Crystal & Symmetry & System & Theory & Remark & Result & experiment \\
\hline
Hf5MoC4N2 & No. 12 & - & r2SCAN meta-GGA & - & heat of formation -1.31 eV atom⁻¹ & - \\
Ni2Cu & No. 164 & (0001) biaxial strain, ε_∥ = +1.5%, ε_⊥ = 0 & DFT (PBEsol) & doubtful & strain energy 7.152 meV per atom & - \\
RhTeCl & No. 12 & - & LC-ωPBE & - & calculated smallest direct gap 6.197 eV & band gap 0.7 eV (295 K, transmission EELS excitation onset) \\
Ta11Cr & No. 65 & at a pressure of 16 GPa & MACE-MPA-0 (machine-learned potential) & - & V/N 16.6 Å^3/atom & - \\
AgAuCl4 & C2/m & - & r2SCAN+D3(BJ) & - & V/N 25.5 Å^3/atom & AgAuCl4 (C2/c): volume 24.88 Å³/atom (diffraction) \\
Ca4Ni4Al & No. 12 & - & HSE06 hybrid DFT & - & calculated bandgap 0.00 eV & - \\
TaMoCo3Cu & R3m & - & DFT (PBEsol) & - & net magnetization 0.10 Bohr magnetons per atom & - \\
Pb3SnS2Se2 & Pmm2 & - & HSE06 hybrid DFT & - & V/N 27.6 Å^3/atom & - \\
Sc3Au2Al2Zn2 & Cm & - & DFT (PBEsol) & - & bulk modulus B 101 GPa & - \\
TaGa2O4 & No. 74 & - & CHGNet 0.3.0 (machine-learned potential) & doubtful: it relaxed to a cell whose proportions differ from the given one's by over 8%; without LO-TO splitting & highest-frequency Γ mode without LO–TO splitting 611 cm^-1 & - \\
C2HgN2O2 & No. 64 & at a pressure of 4.5 GPa & HSE06+D3 & - & first-shell Hg bond distance (max.) 2.022 Å; volume change -17.91 % & - \\
FeCo5Li2 & No. 139 & uniaxial strain ∥ [100]: -2.4% & DFT (PBEsol) & - & density of states within about 0.2 eV of the Fermi energy 1.007 states/eV per atom; spin polarisation near the Fermi level -65.15 %; maximum site-projected spin moment 2.474 μ_B; strain energy 3.359 meV per atom; uniaxial tensile stress (negative in compression) -4.054 GPa & - \\
Pt3Co4Ge4 & No. 156 & - & PET-OMat-S (machine-learned potential) & - & Voigt–Reuss–Hill shear modulus 36.32 GPa; Hill Young's modulus E_H 100.9 GPa; stiffness matrix element C11 233.8 GPa; stiffness matrix element C12 147.4 GPa; stiffness matrix element C13 116.9 GPa; stiffness matrix element C33 168.1 GPa & - \\
Pd4Ag & R-3m & +1% uniaxial strain along [11-20] & EAM (force field) & - & strain energy 0.566 meV per atom; uniaxial tensile stress (negative in compression) 1.163 GPa & - \\
BaCa3Ni6Cu2 & No. 160 & - & HSE06 hybrid DFT & - & V/N 16.4 Å^3/atom & - \\
Mo3Rh & No. 223 & (110) in-plane biaxial strain of +1.5% & DFT (PBEsol) & - & V/N 15.2 Å^3/atom & - \\